GdNi(SO4)(OH)3 (Pnma): calculated and measured properties

Volume
- experiment: 10.25 Å³/atom (223 K, diffraction)
- calculated, r2SCAN+U: 10.19 Å³/atom